## C₁₂H₇N₂O₇Pr [Cc, No. 9]
r²SCAN+rVV10 results
B/G: 2.47
longitudinal wave velocity: 4.71 km s⁻¹
transverse elastic wave velocity vt: 2.41 km s⁻¹
average speed of sound: 2.70 km s⁻¹
TD: 373 K
glass limit of κ_lat: 1.1 W/(m·K)

## Mn₂Ni [I4₁/amd, No. 141]
r2SCAN results
remark: metallic, and in good metals electrons carry most of the heat
B/G: 1.76
longitudinal wave velocity: 5.36 km s⁻¹
transverse elastic wave velocity vt: 3.05 km s⁻¹
average speed of sound: 3.39 km s⁻¹
TD: 433 K
glass limit of κ_lat: 1.2 W/(m·K)

## Sr₃Mg₄Si₄ [Immm, No. 71]
r2SCAN results
remark: metallic, and in good metals electrons carry most of the heat
B/G: 1.19
longitudinal wave velocity: 6.01 km s⁻¹
transverse elastic wave velocity vt: 3.78 km s⁻¹
average speed of sound: 4.17 km s⁻¹
TD: 431 K
glass limit of κ_lat: 0.91 W/(m·K)

## HfNiRhAu [Pmmm, No. 47]
r2SCAN results
remark: metallic, and in good metals electrons carry most of the heat
B/G: 2.16
longitudinal wave velocity: 4.75 km s⁻¹
transverse elastic wave velocity vt: 2.54 km s⁻¹
average speed of sound: 2.83 km s⁻¹
TD: 341 K
glass limit of κ_lat: 0.89 W/(m·K)

## Sc₂FeRh₉ [P4/mmm, No. 123]
r2SCAN results
remark: metallic, and in good metals electrons carry most of the heat
B/G: 2.14
longitudinal wave velocity: 5.82 km s⁻¹
transverse elastic wave velocity vt: 3.12 km s⁻¹
average speed of sound: 3.49 km s⁻¹
TD: 427 K
glass limit of κ_lat: 1.1 W/(m·K)

## NaDySe2 [R-3m]
r²SCAN+rVV10 results
B/G: 1.48
longitudinal wave velocity: 3.87 km s⁻¹
transverse elastic wave velocity vt: 2.31 km s⁻¹
average speed of sound: 2.55 km s⁻¹
TD: 260 K
glass limit of κ_lat: 0.55 W/(m·K)

## SmMn₄Co₈ [I4/mmm, No. 139]
r2SCAN results
remark: metallic, and in good metals electrons carry most of the heat
B/G: 2.03
longitudinal wave velocity: 5.09 km s⁻¹
transverse elastic wave velocity vt: 2.77 km s⁻¹
average speed of sound: 3.09 km s⁻¹
TD: 389 K
glass limit of κ_lat: 1.1 W/(m·K)

## CaNiGeSi [Cmcm, No. 63]
r2SCAN results
remark: metallic, and in good metals electrons carry most of the heat
B/G: 1.82
longitudinal wave velocity: 5.82 km s⁻¹
transverse elastic wave velocity vt: 3.28 km s⁻¹
average speed of sound: 3.65 km s⁻¹
TD: 421 K
glass limit of κ_lat: 1.0 W/(m·K)

## ZrIrSn [F4̄3m, No. 216]
r2SCAN results
remark: metallic, and in good metals electrons carry most of the heat
B/G: 3.44
longitudinal wave velocity: 4.50 km s⁻¹
transverse elastic wave velocity vt: 2.06 km s⁻¹
average speed of sound: 2.32 km s⁻¹
TD: 249 K
glass limit of κ_lat: 0.62 W/(m·K)

## BaSr₂LaPd [P4/mmm, No. 123]
r2SCAN results
remark: metallic, and in good metals electrons carry most of the heat
B/G: 1.96
longitudinal wave velocity: 3.07 km s⁻¹
transverse elastic wave velocity vt: 1.69 km s⁻¹
average speed of sound: 1.88 km s⁻¹
TD: 158 K
glass limit of κ_lat: 0.29 W/(m·K)

## HfCu₂Zn₃ [P6₃/mmc, No. 194]
r2SCAN results
remark: metallic, and in good metals electrons carry most of the heat
B/G: 2.53
longitudinal wave velocity: 4.47 km s⁻¹
transverse elastic wave velocity vt: 2.28 km s⁻¹
average speed of sound: 2.55 km s⁻¹
TD: 312 K
glass limit of κ_lat: 0.85 W/(m·K)

## CrPt₇ [Fm3̄m, No. 225]
r2SCAN results
remark: metallic, and in good metals electrons carry most of the heat
B/G: 3.66
longitudinal wave velocity: 4.20 km s⁻¹
transverse elastic wave velocity vt: 1.88 km s⁻¹
average speed of sound: 2.12 km s⁻¹
TD: 255 K
glass limit of κ_lat: 0.72 W/(m·K)

## Sr₂SmCu₂GaO₇ [Ima2, No. 46]
r2SCAN results
B/G: 2.00
longitudinal wave velocity: 5.85 km s⁻¹
transverse elastic wave velocity vt: 3.20 km s⁻¹
average speed of sound: 3.57 km s⁻¹
TD: 451 K
glass limit of κ_lat: 1.2 W/(m·K)

## KNaTiO₃ [C2/c, No. 15]
r2SCAN results
B/G: 2.20
longitudinal wave velocity: 5.92 km s⁻¹
transverse elastic wave velocity vt: 3.15 km s⁻¹
average speed of sound: 3.52 km s⁻¹
TD: 433 K
glass limit of κ_lat: 1.2 W/(m·K)

## FeTeBr₇ [P1, No. 1]
r²SCAN+U+rVV10 results
B/G: 1.76
longitudinal wave velocity: 2.26 km s⁻¹
transverse elastic wave velocity vt: 1.29 km s⁻¹
average speed of sound: 1.43 km s⁻¹
TD: 133 K
glass limit of κ_lat: 0.26 W/(m·K)

## Ba3NiRu2O9 [P-3m1]
r²SCAN+U results
B/G: 1.80
longitudinal wave velocity: 6.16 km s⁻¹
transverse elastic wave velocity vt: 3.48 km s⁻¹
average speed of sound: 3.87 km s⁻¹
TD: 490 K
glass limit of κ_lat: 1.3 W/(m·K)

## C₁₀H₈CdN₆S₂ [Cmce, No. 64]
r²SCAN+rVV10 results
B/G: 2.11
longitudinal wave velocity: 3.52 km s⁻¹
transverse elastic wave velocity vt: 1.90 km s⁻¹
average speed of sound: 2.12 km s⁻¹
TD: 277 K
glass limit of κ_lat: 0.78 W/(m·K)

## Rh₄Pt₅Zn [P4/mmm, No. 123]
r2SCAN results
remark: metallic, and in good metals electrons carry most of the heat
B/G: 2.50
longitudinal wave velocity: 4.79 km s⁻¹
transverse elastic wave velocity vt: 2.45 km s⁻¹
average speed of sound: 2.74 km s⁻¹
TD: 335 K
glass limit of κ_lat: 0.91 W/(m·K)

## CaCu₂Zn₁₀ [Fmmm, No. 69]
r2SCAN results
remark: metallic, and in good metals electrons carry most of the heat
B/G: 2.39
longitudinal wave velocity: 4.43 km s⁻¹
transverse elastic wave velocity vt: 2.30 km s⁻¹
average speed of sound: 2.57 km s⁻¹
TD: 311 K
glass limit of κ_lat: 0.83 W/(m·K)

## Fe₂MnSi [P4/mmm, No. 123]
r2SCAN results
remark: metallic, and in good metals electrons carry most of the heat
B/G: 2.09
longitudinal wave velocity: 6.71 km s⁻¹
transverse elastic wave velocity vt: 3.63 km s⁻¹
average speed of sound: 4.05 km s⁻¹
TD: 532 K
glass limit of κ_lat: 1.5 W/(m·K)

## Zn₃InGaO₆ [R3m, No. 160]
r2SCAN results
B/G: 3.08
longitudinal wave velocity: 6.26 km s⁻¹
transverse elastic wave velocity vt: 2.98 km s⁻¹
average speed of sound: 3.35 km s⁻¹
TD: 439 K
glass limit of κ_lat: 1.3 W/(m·K)

## YCo₄B₄ [P4₂/n, No. 86]
r2SCAN results
remark: metallic, and in good metals electrons carry most of the heat
B/G: 1.81
longitudinal wave velocity: 7.57 km s⁻¹
transverse elastic wave velocity vt: 4.27 km s⁻¹
average speed of sound: 4.75 km s⁻¹
TD: 657 K
glass limit of κ_lat: 1.9 W/(m·K)

## Y₃Ir [Pnma, No. 62]
r2SCAN results
remark: metallic, and in good metals electrons carry most of the heat
B/G: 3.07
longitudinal wave velocity: 3.58 km s⁻¹
transverse elastic wave velocity vt: 1.71 km s⁻¹
average speed of sound: 1.92 km s⁻¹
TD: 190 K
glass limit of κ_lat: 0.43 W/(m·K)
observed: Debye temperature = 197 K (cementite Fe3C-type orthorhombic, ceramic, calorimetric, low-temperature heat capacity fit)

## ScMnNiGe₂ [I4̄m2, No. 119]
r2SCAN results
remark: metallic, and in good metals electrons carry most of the heat
B/G: 2.28
longitudinal wave velocity: 5.33 km s⁻¹
transverse elastic wave velocity vt: 2.80 km s⁻¹
average speed of sound: 3.14 km s⁻¹
TD: 372 K
glass limit of κ_lat: 0.97 W/(m·K)

## HoIrIn [P6̄2m, No. 189]
r2SCAN results
remark: metallic, and in good metals electrons carry most of the heat
B/G: 3.27
longitudinal wave velocity: 3.72 km s⁻¹
transverse elastic wave velocity vt: 1.73 km s⁻¹
average speed of sound: 1.95 km s⁻¹
TD: 211 K
glass limit of κ_lat: 0.53 W/(m·K)

## VPt₉Al₂ [P4/mmm, No. 123]
r2SCAN results
remark: metallic, and in good metals electrons carry most of the heat
B/G: 2.50
longitudinal wave velocity: 4.69 km s⁻¹
transverse elastic wave velocity vt: 2.39 km s⁻¹
average speed of sound: 2.68 km s⁻¹
TD: 326 K
glass limit of κ_lat: 0.88 W/(m·K)

## MnFeGe [Pmmn, No. 59]
r2SCAN results
remark: metallic, and in good metals electrons carry most of the heat
B/G: 1.89
longitudinal wave velocity: 5.17 km s⁻¹
transverse elastic wave velocity vt: 2.88 km s⁻¹
average speed of sound: 3.21 km s⁻¹
TD: 398 K
glass limit of κ_lat: 1.1 W/(m·K)

## Ca₂PdSi₃ [P6/mmm, No. 191]
r2SCAN results
remark: metallic, and in good metals electrons carry most of the heat
B/G: 1.50
longitudinal wave velocity: 6.29 km s⁻¹
transverse elastic wave velocity vt: 3.74 km s⁻¹
average speed of sound: 4.14 km s⁻¹
TD: 450 K
glass limit of κ_lat: 1.0 W/(m·K)

## thortveitite-type cadmium pyroarsenate
r2SCAN results
B/G: 2.94
longitudinal wave velocity: 5.34 km s⁻¹
transverse elastic wave velocity vt: 2.59 km s⁻¹
average speed of sound: 2.91 km s⁻¹
TD: 361 K
glass limit of κ_lat: 1.0 W/(m·K)

## GaVO₄ (gallium vanadate) [C2/m, No. 12]
r2SCAN results
B/G: 2.49
longitudinal wave velocity: 7.38 km s⁻¹
transverse elastic wave velocity vt: 3.78 km s⁻¹
average speed of sound: 4.23 km s⁻¹
TD: 561 K
glass limit of κ_lat: 1.6 W/(m·K)

## Ba7Fe6S14 [C2/c]
r²SCAN+rVV10 results
B/G: 2.49
longitudinal wave velocity: 4.00 km s⁻¹
transverse elastic wave velocity vt: 2.05 km s⁻¹
average speed of sound: 2.29 km s⁻¹
TD: 233 K
glass limit of κ_lat: 0.52 W/(m·K)

## ordered Hf₀.₂₅Ti₀.₇₅Mn₂ [P3m1, No. 156]
r2SCAN results
remark: metallic, and in good metals electrons carry most of the heat
B/G: 0.95
longitudinal wave velocity: 5.40 km s⁻¹
transverse elastic wave velocity vt: 3.57 km s⁻¹
average speed of sound: 3.91 km s⁻¹
TD: 476 K
glass limit of κ_lat: 1.2 W/(m·K)